At the DFT-r2SCAN level, NdBeON in P63mc, hexagonal shows a cell volume per atom of 16.2 Å³ per atom.
According to DFT-r2SCAN, PuCoGa in C2/m, monoclinic has a cell volume per atom of 18.1 Å³ per atom.
Experimentally, Ba2CrO4 (Pna21) has a volume of 16.76 Å³/atom (diffraction). According to r2SCAN+U, Ba2CrO4 in Pnma, orthorhombic has a cell volume per atom of 16.9 Å³ per atom.
According to DFT-r2SCAN, AcAl4 in I4/mmm, tetragonal has a cell volume per atom of 22.4 Å³ per atom.
At the DFT-r2SCAN level, Lu5Pt2In in I4/mcm shows a cell volume per atom of 24.1 Å³ per atom.
According to DFT-PBE, MgCu2-type CeOs2 has a cell volume per atom of 18.5 Å³ per atom.
According to r2SCAN+rVV10, Ba5Pd3Sn2 in Cmcm, orthorhombic has a cell volume per atom of 34.4 Å³ per atom.
Experimentally, V5Ge3 (P63/mcm) has a volume of 14.23 Å³/atom (diffraction). At the DFT-r2SCAN level, V5Ge3 in I4/mcm, tetragonal shows a cell volume per atom of 13.8 Å³ per atom.
According to r2SCAN+rVV10, gadolinium diiodide (GdI2) in P2/c, monoclinic has a cell volume per atom of 36.7 Å³ per atom.
Experiment gives K2PbBe2F8 (R-3m) a volume of 13.55 Å³/atom (diffraction). According to DFT-r2SCAN, K2PbBe2F8 in R-3m, rhombohedral has a cell volume per atom of 13.3 Å³ per atom.
At the r2SCAN+rVV10 level, MgTiN2 in R-3m, rhombohedral shows a cell volume per atom of 9.7 Å³ per atom.
At the DFT-r2SCAN level, LuCuGa3 in I-4m2, tetragonal shows a cell volume per atom of 17.0 Å³ per atom.